Task: estimate the PBEsol result for Zn8S5Se3 in P3m1.
Answer: atomic volume 20 Å³/atom

Task: estimate the SevenNet-0+D3(BJ) (machine-learned potential) result for W₂SSeTe₂ in P3m1, trigonal.
Answer: atomic volume 22 Å³/atom

Task: estimate the MACE-MPA-0+D3(BJ) (machine-learned potential) result for BiTaO₄ in Cmmm, orthorhombic.
Answer: atomic volume 14 Å³/atom
As measured, BiTaO4 (Pnna) has a volume of 13.72 Å³/atom (diffraction).

Task: estimate the PBE result for PbAs2O6 in P-31m (at 2.5 GPa).
Answer: atomic volume 13 Å³/atom

Q: What does PET-MAD-S 1.6+D3(BJ) (machine-learned potential) give for CdGeP₂ chalcopyrite (+0.75% axial strain in the [100] direction)?
A: The atomic volume is 22 Å³/atom.
Measurements on unstrained CdGeP2 (I-42d) find a volume of 22.15 Å³/atom (diffraction).

Q: What does MACE-MPA-0 (machine-learned potential) give for Li₂MnF₆ in P3̄1c, trigonal?
A: The atomic volume is 11 Å³/atom.
Experimentally, Li2MnF6 (P-3m1) has a volume of 10.44 Å³/atom (diffraction).

Task: estimate the PET-OMat-S (machine-learned potential) result for Sn₅Ge₄Si in Cm, monoclinic (+1% axial strain in the [010] direction).
Answer: atomic volume 30 Å³/atom

Q: What does PET-OMAD-S (machine-learned potential) give for K₆Cl₅Br in Cmmm, orthorhombic?
A: The atomic volume is 27 Å³/atom.

Task: estimate the PET-OMat-S (machine-learned potential) result for FeCo₂Pd in P4mm, tetragonal ((110)-plane biaxial strain: +3.6%).
Answer: atomic volume 13 Å³/atom

Task: estimate the r2SCAN+D3(BJ)-ATM result for kappa-Al₂O₃.
Answer: atomic volume 9 Å³/atom
As measured, it has a volume of 8.97 Å³/atom (diffraction).

Task: estimate the MACE-MPA-0+D3(BJ) (machine-learned potential) result for Td-TaIrTe₄.
Answer: atomic volume 26 Å³/atom

Task: estimate the r²SCAN result for rosiaite-type PbSb₂O₆ (4.5 GPa).
Answer: atomic volume 14 Å³/atom
In experiments on PbSb2O6 (P-31m) at ambient pressure, the volume is 14.49 Å³/atom (diffraction).

Q: What does r²SCAN give for ReMoO₆ in P4/mmm, tetragonal ((001)-plane biaxial strain: +2%)?
A: The atomic volume is 14 Å³/atom.

Q: What does SevenNet-0 (machine-learned potential) give for BeLu₂P₂S in P6̄m2, hexagonal?
A: The atomic volume is 23 Å³/atom.

Task: estimate the MACE-MPA-0 (machine-learned potential) result for Cu₃S₂Se in P6̄m2, hexagonal.
Answer: atomic volume 18 Å³/atom

Task: estimate the PET-OMat-S (machine-learned potential) result for CoNi₃Si₂ in P2₁/m, monoclinic.
Answer: atomic volume 11 Å³/atom

Task: estimate the PBEsol result for WRu₂IrO₈ in Imm2, orthorhombic (10 GPa).
Answer: atomic volume 10 Å³/atom

Task: estimate the MACE-MPA-0 (machine-learned potential) result for ScHfSi in P6₃/mmc, hexagonal.
Answer: atomic volume 19 Å³/atom

Task: estimate the LDA result for InGaPAs in P3m1, trigonal ((0001)-plane biaxial strain: -2.4%).
Answer: atomic volume 23 Å³/atom

Q: What does MACE-MPA-0 (machine-learned potential) give for IrO₂ in P4₂/mnm, tetragonal?
A: The atomic volume is 11 Å³/atom.
In the lab, it shows a volume of 10.68 Å³/atom (diffraction).

Q: What does r²SCAN give for SiSn in Cm, monoclinic?
A: The atomic volume is 27 Å³/atom.

Task: estimate the CHGNet 0.3.0+D3(BJ) (machine-learned potential) result for PbAl₂ZrO₆ in I4̄2m, tetragonal (10 GPa).
Answer: atomic volume 10 Å³/atom

Q: What does EAM (force field) give for AlCu in R3̄m, rhombohedral (+1.2% axial strain in the [0001] direction)?
A: The atomic volume is 13 Å³/atom.
Experimentally, unstrained AlCu (C2/m) has a volume of 14.03 Å³/atom (diffraction).

Q: What does PBE give for Sn₂GeSi in R3m, rhombohedral?
A: The atomic volume is 29 Å³/atom.